GGA-PBE run on BaSnN3 (space group Pm-3m), pressure: 6 GPa finished: V/N = 15.1 Å³ per atom
SevenNet-l3i5 (machine-learned potential) run on La4BiSb (space group Cmmm) finished: V/N = 33.8 Å³ per atom
r²SCAN run on CSi3 (space group P3m1) finished: V/N = 14.8 Å³ per atom
GGA-PBE run on hexagonal tungsten silicide, (0001)-plane biaxial strain: +0.8% finished: V/N = 13.8 Å³ per atom [experiment: unstrained WSi2 (I4/mmm): volume = 13.48 Å³/atom (diffraction)]
AM05 run on RbLiTa2O6 (space group Fm-3m), pressure: 10 GPa finished: V/N = 12.0 Å³ per atom
DFT-LDA run on hexagonal diamond elemental silicon (space group P6_3/mmc) finished: V/N = 19.6 Å³ per atom [experiment: Si (Fd-3m): volume = 20.02 Å³/atom (298 K, diffraction)]
PET-OMat-S (machine-learned potential) run on Ta6C5 (space group C2/m) finished: V/N = 12.1 Å³ per atom
GGA-PBEsol run on stannite Cu2HgSnSe4 (space group I-42m) finished: V/N = 24.1 Å³ per atom [experiment: volume = 24.25 Å³/atom (diffraction)]
GGA-PBEsol run on Ru2Rh (space group Cmcm) finished: V/N = 13.4 Å³ per atom
PET-OMat-S (machine-learned potential) run on ordered Hf0.25Ti0.75O2 (space group Immm) finished: V/N = 11.2 Å³ per atom
GGA-PBEsol run on orthorhombic lanthanum manganese oxide, (001)-plane biaxial strain: -0.8% finished: V/N = 11.6 Å³ per atom [experiment: unstrained LaMnO3 (Pnma): volume = 12.14 Å³/atom (diffraction)]
GGA-PBEsol run on Ta4C (space group Pm-3m) finished: V/N = 15.8 Å³ per atom
GGA-PBE run on wurtzite magnesium selenide finished: V/N = 26.9 Å³ per atom
GGA-PBE run on HfFe4As2 (space group P4_2/mnm) finished: V/N = 13.5 Å³ per atom
PET-OMAD-S (machine-learned potential) run on Ga4PN3 (space group P-43m), (111)-plane biaxial strain: +2% finished: V/N = 13.7 Å³ per atom
DFT-LDA run on ordered Mg0.6Zn0.4O (space group I4/mmm), pressure: 20 GPa finished: V/N = 8.4 Å³ per atom
PET-MAD-S 1.6 (machine-learned potential) run on cubic CsO4Cl (space group F-43m), +1.6% biaxial strain in the (001) plane finished: V/N = 20.7 Å³ per atom [experiment: unstrained CsO4Cl (F-43m): volume = 21.01 Å³/atom (diffraction)]
DFT-LDA run on GaSBr (space group Pmmn), uniaxially strained by -2.4% along [010] finished: V/N = 21.9 Å³ per atom
GGA-PBEsol run on Li2Ba2Cd3Sn3 (space group Cm), (100)-plane biaxial strain: -2.25% (remark: doubtful: the k-mesh, or the interpolation on it, may be too coarse) finished: V/N = 26.4 Å³ per atom
revPBE+D3 run on ordered Cd0.5Zn0.5O (space group P-4m2), uniaxially strained by +1.5% along [100] finished: V/N = 14.6 Å³ per atom
GGA-PBEsol run on B2 ScRu (space group Pm-3m) finished: V/N = 15.9 Å³ per atom [experiment: volume = 16.43 Å³/atom (diffraction)]
DFT-LDA run on Ga5InN6 (space group P-3m1) finished: V/N = 9.7 Å³ per atom
GGA-PBEsol run on ordered Hf0.5Zr0.5S2 (space group P2_1/m) finished: V/N = 19.5 Å³ per atom
PET-OMAD-S (machine-learned potential) run on HfZrTi2NbN5 (space group Imm2), uniaxially strained by +2% along [010] finished: V/N = 10.7 Å³ per atom